Computed values

tetragonal BaMgGe (100) in #129, 9.3 Å thick film / DFT (PBEsol) / DOS within ~0.2 eV of E_F: 0.292 states/eV per atom
orthorhombic CdSe in #36, neutral cadmium interstitial, (11-20) biaxial strain ε = -0.8%, 32-atom cell, Cd-rich limit / DFT (r2SCAN) (remark: doubtful: it includes the strain energy of another functional's geometry) / energy of formation: 2.2 eV
triclinic Si5Ge7N16 in #1, oxygen incorporated on the nitrogen sublattice (site 10 of 16), 1 in every 16 substituted / DFT (PBEsol) / calculated largest gap near E_F: 1.779 eV / calculated ε(lowest unoccupied) − ε(highest occupied): 0.000 eV
cubic Al4As3P in #215 / rSCAN (remark: doubtful: it includes the strain energy of another functional's geometry) / energy relative to the composition-weighted average of AlP and AlAs in their F-43m forms: 5.268 meV/atom
triclinic HfTiV2O8 in #1 / DFT (PBE) / net spin moment: 0.2 μB per atom
trigonal Ge2SiC (11-20) in #156, 7.1 Å thick film / DFT (r2SCAN) / ionization energy: 4.6 eV
CoZnO3 in R-3, Ni substituting for Zn, 1 in 8 / DFT (PBEsol) / unit-cell parameter a: 4.875 angstrom / unit cell dimension c: 13.41 angstrom / mean dopant–neighbour distance over the 3 closest atoms: 1.933 angstrom / relative change in volume per atom: -1.314 %
4H-SnS2, freestanding sheet, thickness of 2 layers / HSE06@PBE / calculated minimum vertical band gap: 2.470 eV; vs observed: bulk SnS2 (CdI2 type (C6), P-3m1): smallest direct gap 2.88 eV (direct transition, optical absorption)
trigonal Te in #154, substitutional antimony dopant, 1 in every 27 substituted / PBE+D4 / calculated ε(lowest unoccupied) − ε(highest occupied): 0.000 eV
Ga3PAs2 in Imm2, (010) surface, 5.9 Å film / DFT-LDA / γ_surf: 0.9 J/m²
perovskite KMgF3, silver incorporated on the potassium sublattice, 1 in every 7 substituted / DFT-LDA (remark: doubtful: it includes the strain energy of another functional's geometry) / ΔE_sub: 4.7 eV
orthorhombic MoFe2B4 (001) in #71, 18.8 Å thick film / DFT (PBEsol) / vacuum work function: 4.7 eV
rhombohedral CdZnGe2O6 in #146 / hybrid DFT (HSE06) / calculated band gap E_g: 3.8 eV
hexagonal Re3N in #187 / DFT (PBEsol) / unit-cell parameter a: 2.801 angstrom / unit cell dimension c: 7.113 angstrom / ρ: 19.67 g cm⁻³ / average nearest-neighbor distance: 2.281 angstrom / smallest interatomic separation: 2.144 angstrom; vs observed: a = 2.811, c = 7.154 Å
monoclinic Sn2Ge2SSe3 in #6, freestanding sheet, thickness of 2 layers / rev-vdW-DF2 (remark: doubtful) / electron affinity (EA): 4.3 eV
orthorhombic NiGe / DFT-LDA (remark: doubtful: it includes the strain energy of another functional's geometry) / ΔH_f: -0.3 eV/atom